V4N3 (I4/mmm) / HSE06 / calculated band gap: 0.00 eV
CoB (Pnma) / BEEF-vdW / calculated band gap: 0.00 eV [measured: band gap = 0 eV (a metal, no gap)]
Zr2HfSc3P6 (C2/m) / MACE-MPA-0 (machine-learned potential) / volume: 18.2 Å³/atom
SnIn2TeO8 (Cmmm), at 6 GPa / SCAN+rVV10 / volume: 11.9 Å³/atom
Co2RuSn (Fm-3m) / r2SCAN+SOC / calculated band gap: 0.00 eV
Mg2Hg2Se3Te (R3m), +2% biaxial strain in the (11-20) plane, other dimensions held / r2SCAN (remark: without LO-TO splitting) / highest zone-center phonon: 297 cm-1
Sn2Ag4S2TeSe3 (P1) / PET-OMat-S (machine-learned potential) / shear modulus (Hill average): 12.39 GPa / Young's modulus (Hill average): 33.82 GPa / highest zone-centre vibration of the computed cell: 271.6 cm⁻¹ / energy of mixing from Ag2SnSSe2 and Ag2SnSTe2 in the Cmc21 structure: 2.141 meV/atom / Poisson's ratio (Hill average): 0.364 / longitudinal speed of sound in a polycrystal: 3.287 km/s
SnGaAl5 (P4/mmm) / PBEsol / formation energy: 0.13 eV/atom
cinnabar (mercury sulfide) (P3_221), +3% biaxial strain in the (0001) plane / HSE06+D3(BJ) / volume: 24.0 Å³/atom [measured: unstrained HgS (P3221): volume = 23.55 Å³/atom (diffraction)]
Zn7CaO8 (P3m1) / r2SCANh+SOC / calculated band gap: 2.45 eV
Ga3PAs2 (I-4m2) / PET-OMat-S+D3(BJ) (machine-learned potential) (remark: without LO-TO splitting) / highest zone-center phonon: 348 cm-1
BiCoS (Pmn2_1) / PBEsol / volume: 17.6 Å³/atom
TiAu2Zn (Fm-3m) / r2SCAN / density: 12.99 g/cm³ / mean distance to the nearest neighbour: 2.761 Å / lattice constant a: 6.376 Å / mean distance from the Au site to its 12 nearest neighbours: 2.903 Å
BiCu2Ca2As (P-6m2) / LDA (VWN) / density of states within about 0.2 eV of the Fermi level: 0.195 states/eV per atom
Ga2MnBaGe (P4/mmm) / revTPSS / density of states within about 0.2 eV of the Fermi level: 0.414 states/eV per atom
ZnPb2O2Cl2 (C2/m) / r2SCAN (remark: doubtful: it includes the strain energy of another functional's geometry) / formation energy: -1.45 eV/atom
MnCr2 (Cmcm), +1.6% biaxial strain in the (010) plane, other dimensions held / HSE06 / calculated band gap: 0.00 eV
K3VSe4 (I-43m) / LDA / lowest optical phonon at the zone centre (negative if imaginary): 64.26 cm⁻¹
CuBiO4 (Cmmm) / r2SCAN / lowest optical phonon at the zone centre (negative if imaginary): 122.7 cm⁻¹
AsB3O6 (C2) / mTASK / hole mass (harmonic mean over directions): 3.630 m_e
ScPd2Cu (I4/mmm) / PET-OMat-S (machine-learned potential) / volume: 15.5 Å³/atom
AgPtW (P4/nmm), -2.4% biaxial strain in the (001) plane / EAM (force field) (remark: without LO-TO splitting) / highest zone-center phonon: 174 cm-1
Cu2ZnCl4 (I-42m), at 16 GPa / r2SCAN (remark: without LO-TO splitting) / highest zone-center phonon: 365 cm-1
SnNi3CoY (P2/m) / r2SCAN (remark: doubtful: a missing or small moment may come from starting with too little spin, or none) / volume: 14.9 Å³/atom